DD-r²SCANH run on cubic Mg3NSb (space group #221), at 15 GPa finished: computed E_g (direct) = 1.561 eV [experimental value: Mg3NSb (Pm-3m): smallest direct gap 1.3 eV (film, 295 K, optical absorption onset)]
HSE06 run on trigonal RbPbSbCl6 (space group #149) finished: computed E_g (direct) = 3.844 eV
HSE06 run on monoclinic CsHS (space group #11), on the lattice of CsHSe finished: computed E_g (direct) = 4.045 eV
TASK run on trigonal InAl3P3Sb (space group #156) finished: computed E_g (direct) = 1.423 eV